Crystal & Symmetry & System & Method & Theoretical bandgap [eV] & measured \\
\hline
SnGe & R$\bar{3}$m, rhombohedral & (0001) surface, 14.1 Å film with H-terminated surfaces & rVV10 & 0.0 & - \\
Ga$_4$AlAs$_5$ & Cm, monoclinic & (11$\bar{2}$0) surface, 6.0 Å thick film & r2SCAN meta-GGA & 0.5 & Al0.2Ga0.8As (alloy, F-43m): band gap 1.7 eV (film, host layers of quantum well solar cell) \\
W2TeSSe2 & Pm & - & HSE06@PBE & 1.2 & - \\
Ti2WN3 & C2/m & - & DFT (PBEsol) & 0.0 & - \\
TaNbSe$_5$ & P2/m, monoclinic & - & HSEsol & 0.5 & - \\
delafossite CuInO2 & R-3m & - & DFT-LDA & 0.4 & - \\
GaSb & - & (11$\bar{2}$0)-oriented film, thickness t ≈ 8 Å & HSE06 hybrid DFT & 1.5 & - \\
hexagonal diamond Si & P6$_3$/mmc, hexagonal & - & HSE06@PBE & 1.0 & band gap 1.2 eV (4-layer polytype, optical transmission) \\
Ga3ScAl2N6 & P31m & - & DFT (PBEsol) & 2.6 & - \\
AlP & - & (110) film, about 8 Å thick, with Sb for the outermost P & HSE06 hybrid DFT & 0.8 & - \\
karrooite (MgTi2O5) & Cmcm & (001) surface, 5.0 Å film & LDA+U & 3.1 & bulk MgTi2O5 (pseudobrookite, Cmcm): band gap 3.4 eV \\
CsAgO & I4/mmm & - & HSE06 hybrid DFT & 2.8 & - \\
rhombohedral LaOF & - & (0001) surface, 6.7 Å thick film & HSE06@PBE & 5.8 & - \\
LaBi$_3$ & - & (111)-oriented film, thickness of about 9 Å, with substitution of the outermost Bi by Pb & r²SCAN+rVV10 & 0.0 & - \\
Ga$_3$As$_2$Sb & P3m1, trigonal & - & vdW-DF-cx & 0.0 & - \\
In$_2$GaAlAs$_3$P & Cm, monoclinic & (010) surface, 10.3 Å thick film & DFT (PBE) & 0.9 & - \\
In$_2$S$_3$ & R$\bar{3}$c, rhombohedral & (0001) surface, 11.9 Å thick film & DFT (PBEsol) & 0.8 & bulk In2S3 (β, I41/amd): band gap 2.0 eV (direct) \\
Hg$_3$Li & P6$_3$/mmc, hexagonal & (0001) surface, 4.8 Å thick film & DFT (PBE) & 0.0 & bulk Hg3Li (DO_19, P63/mmc): band gap 0 eV (a metal, no gap) \\
InSbTe$_3$ & R3m, rhombohedral & - & vdW-DF2 & 0.0 & - \\
PbSiC$_2$ & R3m, rhombohedral & - & HSE06@PBE & 1.3 & - \\
zinc-blende CdS & - & (110) surface, 8.3 Å thick film & DFT (PBE) & 1.6 & bulk CdS (sphalerite, F-43m): band gap 2.4 eV \\
Au & I4/mmm, tetragonal & (001) surface, 7.2 Å thick film & WC+SOC & 0.0 & bulk Au (phase not stated): band gap 0 eV (a metal, no gap) \\
2H-ScCuO$_2$ & P6$_3$/mmc, hexagonal & (11$\bar{2}$0) surface, 4.8 Å thick film & DFT (PBEsol) & 2.0 & bulk ScCuO2 (3-layer polytype, R-3m): optical gap 3.88 eV (powder, UV-vis absorption spectra) \\
ZnSe & - & (10$\bar{1}$0)-oriented film, thickness of about 10 Å, with substitution of the outermost Se by Te & PBE0@PBE & 2.6 & - \\